First-principles data

ordered GaP0.25As0.75 [P-43m]
functional: LC-ωPBE
volume: 21 Å³/atom

Mo4Ta [I4/m]
functional: AM05
volume: 16 Å³/atom

AlB2N3 [Imm2], at 6 GPa
functional: PET-OMAD-S (machine-learned potential)
volume: 7 Å³/atom

Ni2Ti [Fd-3m], +1.6% [001] uniaxial strain
functional: GGA-PBEsol
volume: 12 Å³/atom

AgCuN2 [C2/m]
functional: r²SCAN
volume: 11 Å³/atom

CaCuSr2 [P4mm]
functional: r²SCAN+rVV10
volume: 36 Å³/atom

In2O3 [P63/mmc]
functional: DFT-LDA
volume: 13 Å³/atom
experimental value: In2O3 (R-3c): volume = 12.61 Å³/atom (diffraction)

4H-SiC [P63mc], +1.5% biaxial strain in the (10-10) plane
functional: AM05
volume: 11 Å³/atom
experimental value: unstrained SiC (R3m): volume = 10.33 Å³/atom (diffraction)

ceria (CeO2), (111)-plane biaxial strain: +1.5%
functional: LAK
volume: 14 Å³/atom
experimental value: unstrained CeO2 (Fm-3m): volume = 13.19 Å³/atom (295 K, diffraction)

HMg2N [R-3m]
functional: r²SCAN
volume: 13 Å³/atom

ScTi2Co3 [P4/mmm]
functional: r²SCAN
volume: 14 Å³/atom

Ni3Sn [I4/mmm]
functional: r²SCAN
volume: 13 Å³/atom
experimental value: Ni3Sn (Fm-3m): volume = 13.37 Å³/atom (diffraction)